Calculated properties

crystal & space group & case & experimental value & functional & atomic volume [Å3/atom] \\
\hline
Pb₃Hf₂SnO₉ & P4/mmm, No. 123 & P = 3 GPa & - & CHGNet 0.3.0 (machine-learned potential) & 14.0 \\
Ni₆MoSi₆ & P6/mmm, No. 191 & ε_biax = +2.4% in the (0001) plane & - & optB86b-vdW & 12.2 \\
TiVO₄ & I-4m2, No. 119 & relaxed from F₂₂₂ & - & PBE & 11.4 \\
Ba₂CoCuO₆ & P-3m1, No. 164 & - & - & CHGNet 0.3.0 (machine-learned potential) & 14.0 \\
ordered Hf₀.₅Zr₀.₅TaSi₂ & Pmm2, No. 25 & ε_biax = -2% in the (001) plane & - & PET-OMat-S (machine-learned potential) & 17.1 \\
GeSi₁₃ & R3m, No. 160 & -1% [1-100] uniaxial strain & - & PBE & 20.5 \\
ordered TiGe₀.₅Si₁.₅ & C222, No. 21 & - & - & MACE-MPA-0 (machine-learned potential) & 14.5 \\
TiTaNbN3 & Imm2 & +1% uniaxial strain along [010] & - & PBEsol & 10.3 \\
ordered Ge₀.₅Si₀.₅O₂ & P6₃, No. 173 & - & - & PBE & 17.0 \\
LiSbS3 & R3c & - & - & PET-MAD-S 1.6 (machine-learned potential) & 20.1 \\
InAlO₃ & R3c, No. 161 & - & - & PBE & 10.5 \\
Ti₂Ta₂NbVC₆ & Amm2, No. 38 & - & - & CHGNet 0.3.0 (machine-learned potential) & 10.7 \\
ordered Ta₀.₅Nb₀.₅N & Cm, No. 8 & - & - & MACE-MPA-0 (machine-learned potential) & 12.7 \\
WSSe & P-6m2, No. 187 & - & - & GFN1-xTB (tight binding) & 17.9 \\
ordered Mg₀.₅Cd₀.₅S₀.₂₅Se₀.₂₅Te₀.₅ & Pmm2, No. 25 & ε_biax = -0.5% in the (001) plane & - & r2SCAN & 29.7 \\
hafnium germanate & Pmmm, No. 47 & - & HfGeO4 (I41/a): volume 10.34 Å³/atom (diffraction) & PBE & 11.4 \\